Computed values

monoclinic C4 Hf1 Nb1 Ta2 in Cm (biaxially strained by -0.75% in the (001) plane) was studied in r2SCAN, where its cell length a equals 10.50 Å, its lattice parameter b equals 3.162 Å, its unit-cell parameter c equals 5.542 Å, its crystal density equals 12.49 g/cc, its avg. NN distance r<sub>NN</sub> equals 2.231 Å and its smallest first-neighbour distance of carbon equals 2.217 Å.
Within GFN1-xTB (tight binding), trigonal Ge2 Si3 Sn1 in P3m1 (biaxially strained by +3.6% in the (0001) plane) (remark: without LO-TO splitting) is found to have a highest-frequency Γ mode without LO–TO splitting of 367 cm⁻¹.
Within r2SCAN, h-WO<sub>3</sub> in P6/mmm is found to have a volume per atom of 15.0 Å³ per atom. Experimentally, WO3 (P6/mmm) has a volume of 14.99 Å³/atom (diffraction).
Within r2SCAN, monoclinic Al1 Nb1 O8 Ta1 Y1 in P2 (+1% axial strain in the [010] direction) is found to have a calculated band gap of 3.79 eV.
Within PBE, ZrSiC2 in P3m1 is found to have a calculated smallest direct gap of 0.784 eV.
cubic ordered Nb<sub>3</sub>Ga<sub>0.5</sub>Al<sub>0.5</sub> in Pm-3 was studied in PBEsol, where its formation energy per atom equals -0.20 eV atom⁻¹.
Within SCAN, rock-salt GaN is found to have a volume per atom of 9.4 Å³ per atom. In the lab, GaN (P63mc) shows a volume of 11.52 Å³/atom (diffraction).
Within PBEsol, C15 Laves phase BaPd<sub>2</sub> is found to have a minimum optical phonon frequency ω<sub>min</sub> at the Γ point (imaginary modes negative) of 86.85 cm⁻¹.